DFT results

When CuAlO2 in P4/mmm is calculated with r2SCAN+rVV10, the DOS within ~0.2 eV of EF is 0.197 states/eV per atom and the average Fermi velocity is 1.780 10⁵ m/s.

We ran DFT-PBEsol on CuGeIn₂O₆ in P6̄m2, hexagonal ((0001)-plane biaxial strain: +1.2%) and found that its DOS within ~0.2 eV of EF is 0.132 states/eV per atom, its spin polarization near the Fermi level is 19.81 %, its highest spin moment of any atom is 0.617 Bohr magnetons, its ΔE vs. the undeformed cell is 1.940 meV per atom and its average in-plane stress (tensile positive) is 2.390 GPa.

When CrRu₃Si₄ in R3, rhombohedral is calculated with DFT-PBEsol, the DOS within ~0.2 eV of EF is 0.540 states/eV per atom, the spin polarization near the Fermi level is -14.01 % and the highest spin moment of any atom is 1.081 Bohr magnetons.

We ran DFT-PBE on TiAs in P63/mmc (-1% uniaxial strain along [1-100]) and found that its DOS within ~0.2 eV of EF is 0.462 states/eV per atom, its ΔE vs. the undeformed cell is 0.744 meV per atom and its axial stress under uniaxial loading (tensile positive) is -1.336 GPa.

When ordered In₀.₅Al₀.₅Bi in R3̄m, rhombohedral (cell parameters taken from InAlSb₂) is calculated with DFT-PBE, the DOS within ~0.2 eV of EF is 0.514 states/eV per atom and the average Fermi velocity is 9.338 10⁵ m/s.

When Fe3Ni3AlSb in Amm2 (+1.5% biaxial strain in the (001) plane) is calculated with AM05, the DOS within ~0.2 eV of EF is 0.865 states/eV per atom, the spin polarization near the Fermi level is -36.54 % and the highest spin moment of any atom is 2.033 Bohr magnetons.

We ran DFT-PBEsol on Ge₆O in P3̄1m, trigonal (at p = 5 GPa) (remark: doubtful: the k-mesh, or the interpolation on it, may be too coarse) and found that its DOS within ~0.2 eV of EF is 0.469 states/eV per atom.

When La₂O₆RuV in P4/mmm, tetragonal is calculated with DFT (LDA) (remark: doubtful), the DOS within ~0.2 eV of EF is 0.508 states/eV per atom and the highest spin moment of any atom is 0.734 Bohr magnetons.

When GaGeS₄Sb in I4̄m2, tetragonal is calculated with DFT (LDA), the DOS within ~0.2 eV of EF is 0.201 states/eV per atom.

When Zn₃Zr in Pm3̄m, cubic is calculated with r2SCAN+rVV10, the DOS within ~0.2 eV of EF is 0.612 states/eV per atom and the average Fermi velocity is 4.559 10⁵ m/s.

When I₂LaN₂Sb in Pmm2, orthorhombic (at p = 2 GPa) is calculated with PBE+D3(BJ) (remark: doubtful), the DOS within ~0.2 eV of EF is 0.246 states/eV per atom.

When CN₄Nb₄Ti in C2/m, monoclinic (+3% strain along the [100] axis, no transverse cell relaxation) is calculated with DFT-r2SCAN, the DOS within ~0.2 eV of EF is 0.412 states/eV per atom, the ΔE vs. the undeformed cell is 13.09 meV per atom and the axial stress under uniaxial loading (tensile positive) is 13.09 GPa.

When ordered Ni₃Ga₀.₅Al₀.₅ in P4/mmm, tetragonal (at p = 1.5 GPa) is calculated with DFT-PBEsol, the DOS within ~0.2 eV of EF is 0.904 states/eV per atom, the spin polarization near the Fermi level is -39.20 % and the highest spin moment of any atom is 0.245 Bohr magnetons.

We ran DFT-r2SCAN on MoN in P6₃/mmc, hexagonal ((0001)-plane biaxial strain: +1.5%) and found that its DOS within ~0.2 eV of EF is 0.385 states/eV per atom.

When TlBiO3 in Pm-3m is calculated with DFT (LDA), the DOS within ~0.2 eV of EF is 0.394 states/eV per atom, the shear modulus (VRH average) is 60.11 GPa, the Hill Young's modulus EH is 152.9 GPa, the C11 is 219.0 GPa, the C12 is 58.16 GPa and the C44 is 49.39 GPa.

When AgLi₂Sn in F4̄3m, cubic is calculated with rev-vdW-DF2, the DOS within ~0.2 eV of EF is 0.276 states/eV per atom and the average Fermi velocity is 9.835 10⁵ m/s.

We ran RPBE on PTi in P6₃/mmc, hexagonal and found that its DOS within ~0.2 eV of EF is 0.385 states/eV per atom.

When GeNbSiZr in Pmm2, orthorhombic is calculated with DFT-PBE, the DOS within ~0.2 eV of EF is 0.479 states/eV per atom.

We ran DFT-PBE on CGeSiSn in P3m1, trigonal ([112̄0] axis strained uniaxially by -1.6%) and found that its DOS within ~0.2 eV of EF is 0.074 states/eV per atom, its ΔE vs. the undeformed cell is 2.568 meV per atom and its axial stress under uniaxial loading (tensile positive) is -2.586 GPa.

We ran AM05 on CaCdPt₂ in Fm3̄m, cubic (remark: doubtful) and found that its DOS within ~0.2 eV of EF is 0.422 states/eV per atom.

When CaCd₄Sb₄Ti in P2/m, monoclinic (+2.4% strain along the [010] axis, no transverse cell relaxation) is calculated with DFT-PBE, the DOS within ~0.2 eV of EF is 0.404 states/eV per atom, the spin polarization near the Fermi level is 72.89 % and the highest spin moment of any atom is 1.814 Bohr magnetons.

We ran DFT-PBEsol on Co₂NiSi₆ in P3̄m1, trigonal (ε_biax = -1.5% in the (0001) plane, all other strains zero) and found that its DOS within ~0.2 eV of EF is 0.209 states/eV per atom, its ΔE vs. the undeformed cell is 8.510 meV per atom and its average in-plane stress (tensile positive) is -7.482 GPa.

When PtSi₂Ta in Pmn2₁, orthorhombic is calculated with AM05, the DOS within ~0.2 eV of EF is 0.645 states/eV per atom.

We ran DFT-PBE on full-Heusler MnPd₂Sb and found that its DOS within ~0.2 eV of EF is 0.405 states/eV per atom, its average Fermi velocity is 5.649 10⁵ m/s, its spin polarization near the Fermi level is -15.04 % and its highest spin moment of any atom is 4.490 Bohr magnetons. Measurements on it find an ordered moment of 4.4 μB (for Mn, magnetic and neutron diffraction study).

When W in Im3̄m, cubic is calculated with BLYP, the DOS within ~0.2 eV of EF is 0.476 states/eV per atom, the average Fermi velocity is 8.424 10⁵ m/s, the Drude plasma energy ħω_p averaged over directions is 8.102 eV and the ρ0λ averaged over transport directions is 7.475 10⁻¹⁶ Ω m². Experimentally, it has a plasma energy of 6.4 eV. Experimentally, W (Im-3m) has a product of resistivity and mean free path of 10.1 10⁻¹⁶ Ω m² (film, by Fuchs' model, Fuchs-Sondheimer fit of resistivity against thickness).

We ran DFT-PBE on AuCdCuLa in F4̄3m, cubic and found that its DOS within ~0.2 eV of EF is 0.876 states/eV per atom and its average Fermi velocity is 4.583 10⁵ m/s.

When AsBiGa₂ in P4̄m2, tetragonal (at p = 1.5 GPa) is calculated with SCAN, the DOS within ~0.2 eV of EF is 0.382 states/eV per atom and the average Fermi velocity is 10.59 10⁵ m/s.

We ran DFT-PBE on Ru4GeSi3 in Pm and found that its DOS within ~0.2 eV of EF is 0.674 states/eV per atom.

We ran DFT-r2SCAN on CaCu5-type LaNi5 in P6/mmm (at 8 GPa) and found that its DOS within ~0.2 eV of EF is 0.655 states/eV per atom, its spin polarization near the Fermi level is -53.73 % and its highest spin moment of any atom is 0.404 Bohr magnetons.

We ran DFT (LDA) on CaF2-type CoSi₂ and found that its DOS within ~0.2 eV of EF is 0.331 states/eV per atom and its average Fermi velocity is 7.724 10⁵ m/s.

When rock-salt CW ((110)-plane biaxial strain: -1.5%) is calculated with DFT-PBE, the DOS within ~0.2 eV of EF is 0.514 states/eV per atom, the ΔE vs. the undeformed cell is 9.483 meV per atom and the average in-plane stress (tensile positive) is -9.958 GPa.

We ran DFT-r2SCAN on In₂LiPt in Fm3̄m, cubic and found that its DOS within ~0.2 eV of EF is 0.230 states/eV per atom and its average Fermi velocity is 11.88 10⁵ m/s.